Computed values

formula & space group & system & measured & functional & remark & result \\
\hline
PtS$_5$SeSn$_2$ & P3m1 & Cr at the Pt position (CrPt), substitution level 1/4 & - & rev-vdW-DF2 & doubtful: the moment doesn't fit the electron count, so bands are partly filled on this k-mesh & total spin magnetic moment of the cell 2.126 μB; maximum local spin moment 2.685 μB \\
hcp Al & - & substitutional Bi, 1 of 48 replaced & - & PBE+D3(BJ) & doubtful & near-Fermi-level density of states (DOS, window half-width ≈ 0.4 eV) 0.377 states/eV per atom \\
Al$_4$La$_3$O$_{12}$Y & Im$\bar{3}$m & - & - & SevenNet-0 (machine-learned potential) & doubtful: the cell and its end members may not have kept one structure & enthalpy of mixing ΔH$_{mix}$ from the Pm$\bar{3}$m end members LaAlO$_3$ and YAlO$_3$ 1.903 meV per atom \\
B1 zirconium carbide & - & (001) face, t$_{film}$ = 9.4 Å & ZrC (Fm-3m): mean surface energy = 0.9 J/m² & PBE & - & surface energy 1.61 J/m^2 \\
gallium oxide (Ga$_2$O$_3$) & - & (100)-oriented film, roughly 12 Å in thickness, outermost Ga sites occupied by In & - & HSE06@PBE & - & calculated minimum direct energy gap 3.691 eV \\
ordered InAs$_{0.25}$P$_{0.25}$Sb$_{0.5}$ & Pm & - & - & PBE & doubtful & polycrystalline shear modulus in the Voigt-Reuss-Hill approximation 22.97 GPa; polycrystalline Young's modulus (Hill) 58.62 GPa; Poisson's ratio ν$_H$ in the Hill approximation 0.276; Vickers hardness H$_V$ from an empirical formula 3.468 GPa; polycrystalline longitudinal elastic wave velocity v$_l$ 3.765 km/s; polycrystalline transverse sound velocity 2.094 km/s \\
ordered SiSe$_{1.5}$S$_{0.5}$ & Cm & - & - & PBE+D3(BJ) & - & electron effective mass m* 0.65 m_0 \\
Cd$_2$MgO$_3$ & P$\bar{3}$m1 & neutral vacant Mg site (VMg), supercell size: 24 atoms, reference: pure elements & - & SevenNet-l3i5 (machine-learned potential) & - & formation enthalpy 6.96 eV \\
Fe$_6$GeSi$_2$Sn$_3$ & P$\bar{6}$m2 & - & - & PET-OMat-S (machine-learned potential) & - & average volume per atom 15.7 Å^3/atom \\
Al$_2$BInSb$_4$ & R3m & (11$\bar{2}$0) face, t$_{film}$ = 4.2 Å & - & LDA & - & EA 4.00 eV \\
MgZnO2 & P4/mmm & - & - & MACE-MPA-0 (machine-learned potential) & - & enthalpy of mixing ΔH$_{mix}$ from the Fm$\bar{3}$m end members MgO and ZnO -9.109 meV per atom \\
gallium niobate (GaNbO$_4$) & C2/m & - & a = 12.66, b = 3.792, c = 6.615 Å (diffraction, on the paper's own axes) & PBEsol & - & lattice constant a 12.54 angstrom; cell parameter along the b axis 3.789 angstrom; c 6.613 angstrom; ρ 5.038 g cm⁻³; average distance from each atom to its closest neighbor 1.884 angstrom; lattice parameter β (conventional cell) 108.0 deg \\
GePdPtSi & Pmc2$_1$ & (010) face, t$_{film}$ = 6.1 Å & - & PBEsol & - & average distance from each atom to its closest neighbor 2.422 angstrom; extent of the slab's atomic coordinates along the surface normal 4.807 angstrom; minimum interatomic distance 2.367 angstrom \\
SrCa2F6 & P-3m1 & (10-10) surface, 6.8 Å film & - & r²SCAN & - & EA 1.15 eV \\
3C-aluminum nitride & - & Ge at the N position (GeN), substitution level 1/16 & undoped AlN (zincblende, F-43m): band gap = 5.4 eV (0 K) & PBE+D3(BJ) & - & calculated widest DOS gap near the Fermi level E$_F$ 1.519 eV; calculated E$_{gap}$ (HOMO-LUMO) 0.000 eV \\
AsIn$_3$P$_2$ & I$\bar{4}$m2 & neutral vacant As site (VAs), supercell size: 30 atoms, reference: pure elements & - & optB88-vdW & doubtful: it includes the strain energy of another functional's geometry & formation enthalpy 2.02 eV \\